Calculated properties

r²SCAN gives a two-dimensional (2D) nanosheet of Mn₂CoO₆ a cell parameter a of 4.905 Å and a z_max − z_min of the atomic positions of 1.892 Å.
r²SCAN predicts that a vanadium substitutional on niobium in L10 NbIr (1 of 16 replaced) has a cell parameter a of 2.856 Å, a c lattice constant of 3.856 Å, a mean dopant–neighbour distance over the 12 closest atoms of 2.755 Å and a ΔV/V (per-atom volumes) of -0.735 %.
PBEsol gives a lutetium substitutional on gadolinium in M'-GdTaO₄ (1 of 4 replaced) a cell parameter a of 5.122 Å, a length of lattice vector b of 5.449 Å, a c lattice constant of 5.305 Å, a mean dopant–neighbour distance over the 8 closest atoms of 2.341 Å and a ΔV/V (per-atom volumes) of -1.418 %.
r²SCAN predicts that Sc₃BSn in Pm3̄m has a cell parameter a of 4.647 Å. When it is measured, a = 4.571 Å (diffraction).
r²SCAN gives HfTaCN in P3m1 a cell parameter a of 3.110 Å, a c lattice constant of 5.435 Å, a density of 14.06 g/cm3, a mean NN distance of 2.227 Å and a minimum distance between any two atoms of 2.200 Å.
r²SCAN predicts that HfTiMoCo in F4̄3m has a cell parameter a of 6.270 Å, a density of 10.27 g/cm3, a mean NN distance of 2.715 Å and a minimum distance between any two atoms of 2.715 Å.
r²SCAN gives a silver substitutional on platinum (11-fold site) in Pt₇ZnSi₂ in I4/mmm (1 of 21 replaced) a cell parameter a of 3.965 Å, a c lattice constant of 19.45 Å, a mean dopant–neighbour distance over the 2 closest atoms of 2.571 Å and a ΔV/V (per-atom volumes) of 0.521 %.
r²SCAN predicts that Ag₇Cu₂ in C2/m has a cell parameter a of 9.549 Å, a length of lattice vector b of 2.896 Å and a c lattice constant of 11.36 Å.
PBEsol gives a phosphorus substitutional on oxygen (site 2 of 2) in fergusonite LaNbO₄ in C2/c (1 of 16 replaced) a cell parameter a of 7.476 Å, a length of lattice vector b of 11.87 Å, a c lattice constant of 5.253 Å, a mean distance between the dopant and the closest atom of 2.390 Å and a ΔV/V (per-atom volumes) of 4.624 %.
r²SCAN gives a phosphorus substitutional on carbon in Mg₂Ti₄CN in P3̄m1 (1 of 4 replaced) a cell parameter a of 3.117 Å, a c lattice constant of 14.71 Å, a mean dopant–neighbour distance over the 6 closest atoms of 2.299 Å and a ΔV/V (per-atom volumes) of 2.913 %.
PBEsol predicts that a silver substitutional on nickel in Fe₇Ni₂ in P3̄m1 (1 of 8 replaced) has a cell parameter a of 4.003 Å, a c lattice constant of 7.327 Å, a mean dopant–neighbour distance over the 8 closest atoms of 2.527 Å and a ΔV/V (per-atom volumes) of 1.631 %.
r²SCAN gives MnAu12Cu3 in P4/mmm a cell parameter a of 4.048 Å and a c lattice constant of 15.99 Å.
HSE06 gives a selenium substitutional on tellurium in ScAgTe₂ in P3̄m1 (25% Se substitution) a cell parameter a of 4.123 Å, a c lattice constant of 6.897 Å, a mean dopant–neighbour distance over the 6 closest atoms of 2.878 Å and a ΔV/V (per-atom volumes) of -4.287 %.
r²SCAN predicts that a boron substitutional on tellurium in NiAs-type ScTe in P6₃/mmc (25% B substitution) has a cell parameter a of 3.870 Å, a c lattice constant of 7.113 Å, a mean dopant–neighbour distance over the 6 closest atoms of 2.636 Å and a ΔV/V (per-atom volumes) of -10.11 %.
r²SCAN predicts that S substituting for As (site 3 of 5) in In2Ga6As5Sb3 in P3m1 (1 in 15) has a cell parameter a of 4.208 Å, a c lattice constant of 27.72 Å, a mean dopant–neighbour distance over the 4 closest atoms of 2.533 Å and a ΔV/V (per-atom volumes) of 0.369 %.
r²SCAN predicts that Ge substituting for In in AgInHfS4 in Imma (1 in 4) has a cell parameter a of 7.486 Å, a length of lattice vector b of 7.584 Å, a c lattice constant of 10.96 Å, a mean dopant–neighbour distance over the 6 closest atoms of 2.545 Å and a ΔV/V (per-atom volumes) of -1.227 %.
r²SCAN gives a magnesium substitutional on zinc in Co₃ZnC in R3̄m (1 of 7 replaced) (remark: doubtful: the cells may be in different spin or electronic states, so their differences needn't come from the stated change) a cell parameter a of 5.296 Å, a c lattice constant of 6.504 Å, a mean dopant–neighbour distance over the 12 closest atoms of 2.707 Å and a ΔV/V (per-atom volumes) of -0.937 %.
r²SCAN gives Sn substituting for As (site 1 of 4) in InGa3P2As2 in R3m (1 in 12) a cell parameter a of 4.007 Å, a c lattice constant of 79.56 Å, a mean dopant–neighbour distance over the 4 closest atoms of 2.608 Å and a ΔV/V (per-atom volumes) of 0.974 %.
PBEsol predicts that a (001) film of Pb2RuBiO6 (about 8 Å thick (on the ordered crystal's own axes)) (remark: not the ground state) has a cell parameter a of 5.659 Å, a length of lattice vector b of 6.066 Å, a mean NN distance of 2.041 Å and a z_max − z_min of the atomic positions of 7.509 Å.
r2SCAN+D3(BJ) predicts that Sc₂H₂ClBr₃ in P3m1 has a cell parameter a of 3.555 Å and a c lattice constant of 13.60 Å.
r²SCAN gives a tin substitutional on magnesium (next to 2 Ga, 8 Mg and 2 Zn) in Mg₆ZnGa in Fmmm (1 of 24 replaced) a cell parameter a of 6.349 Å, a length of lattice vector b of 8.333 Å, a c lattice constant of 12.32 Å, a mean dopant–neighbour distance over the 12 closest atoms of 3.097 Å and a ΔV/V (per-atom volumes) of 0.750 %.
r²SCAN gives a calcium substitutional on scandium (site 2 of 2) in ordered Sc₀.₅In₀.₅N in P3m1 (1 of 8 replaced) a cell parameter a of 3.567 Å, a c lattice constant of 11.00 Å, a mean dopant–neighbour distance over the 4 closest atoms of 2.290 Å and a ΔV/V (per-atom volumes) of 2.041 %.
PBEsol predicts that a film, in (001) orientation, of Pd₂AuCu₂ (t_film ≈ 9 Å, surface ∥ parent {110}_tet) has a cell parameter a of 3.874 Å, a length of lattice vector b of 8.298 Å, a mean NN distance of 2.551 Å and a z_max − z_min of the atomic positions of 7.410 Å.
r²SCAN gives Cd substituting for Ni in wolframite-type NiMoO4 in P2/c (1 in 4) (remark: not the ground state) a cell parameter a of 4.672 Å, a length of lattice vector b of 5.735 Å, a c lattice constant of 4.916 Å, a mean dopant–neighbour distance over the 6 closest atoms of 2.220 Å and a ΔV/V (per-atom volumes) of 4.671 %.
r²SCAN predicts that Co3Ni5 in Pmm2 has a cell parameter a of 2.458 Å, a length of lattice vector b of 3.995 Å and a c lattice constant of 8.614 Å.
r²SCAN predicts that YRh₂GaSi in P4/nmm has a cell parameter a of 4.085 Å, a c lattice constant of 10.14 Å, a density of 7.702 g/cm3, a mean NN distance of 2.537 Å and a minimum distance between any two atoms of 2.340 Å.
r2SCAN+rVV10 predicts that ordered NbWS₀.₅Te₃.₅ in P3m1 has a cell parameter a of 3.554 Å and a c lattice constant of 27.81 Å.
HSE06 gives chalcopyrite MgSiN₂ a cell parameter a of 6.490 Å, a length of lattice vector b of 6.490 Å, a c lattice constant of 7.985 Å, a density of 3.176 g/cm3, a mean NN distance of 1.832 Å and an average distance between Mg and its 4 nearest neighbours of 2.092 Å. In experiments on MgSiN2 (Pna21), the density is 3140 kg/m³ (ceramic, 300 K).
PBEsol predicts that In substituting for Zn in MnNi6Zn in P4/mmm (1 in 4) has a cell parameter a of 5.003 Å, a c lattice constant of 3.516 Å, a mean dopant–neighbour distance over the 12 closest atoms of 2.562 Å and a ΔV/V (per-atom volumes) of 1.919 %.
r²SCAN predicts that Mg₂Sc₃MnS₈ in R3̄m has a cell parameter a of 7.494 Å and a c lattice constant of 18.23 Å.
r²SCAN predicts that an aluminum substitutional on germanium (site 1 of 11) in ordered Sn₀.₁₂₅Ge₀.₆₈₇₅Si₀.₁₈₇₅ in Pm (2.27% Al substitution) has a cell parameter a of 7.047 Å, a length of lattice vector b of 4.050 Å, a c lattice constant of 13.48 Å, a mean dopant–neighbour distance over the 4 closest atoms of 2.492 Å and a ΔV/V (per-atom volumes) of -0.091 %.
r²SCAN predicts that ordered Mg₀.₂Cd₀.₈S₀.₄Te₀.₆ in R3m has a cell parameter a of 4.429 Å, a c lattice constant of 54.20 Å, a density of 4.981 g/cm3, a mean NN distance of 2.636 Å and a minimum distance between any two atoms of 2.433 Å.